DFT results

LDA+SOC predicts that A-type Y2O3 has an elastic constant C33 of 192.7 GPa, an elastic constant C44 of 95.36 GPa, a Poisson's ratio (Hill average) of 0.341, a longitudinal speed of sound in a polycrystal of 6.426 km/s, a transverse speed of sound in a polycrystal of 3.160 km/s and an elastic Debye temperature of 450.6 K. When Y2O3 (Ia-3) is measured, the Poisson's ratio is 0.29 (ceramic, Raytran yttria), the longitudinal speed of sound is 6.876 km/s (polycrystal, 99.99% dense, ultrasonic pulse-echo) and the transverse speed of sound is 3.712 km/s (polycrystal, 99.7% dense, ultrasonic). When Y2O3 (cubic, Ia-3) is measured, the Debye temperature is 465 K (single crystal).
DFT (PBEsol) gives KLaO2 [P6_3/mmc, hexagonal] (pressure: 10 GPa) an elastic constant C33 of 140.0 GPa, an elastic constant C44 of 36.28 GPa, a Poisson's ratio (Hill average) of 0.324, a longitudinal speed of sound in a polycrystal of 5.702 km/s, a transverse speed of sound in a polycrystal of 2.911 km/s and an elastic Debye temperature of 383.0 K.
r2SCAN+rVV10 gives TiZr2S2Se4 [P3m1] (at 0.5 GPa) an elastic constant C33 of 46.23 GPa, an elastic constant C44 of 13.55 GPa and a Poisson's ratio (Hill average) of 0.227.
r2SCAN meta-GGA gives Ni2AuIn4 [R-3m, rhombohedral] an elastic constant C33 of 138.8 GPa, an elastic constant C44 of 43.14 GPa, a Poisson's ratio (Hill average) of 0.356, a longitudinal speed of sound in a polycrystal of 3.756 km/s, a transverse speed of sound in a polycrystal of 1.774 km/s and an elastic Debye temperature of 220.1 K.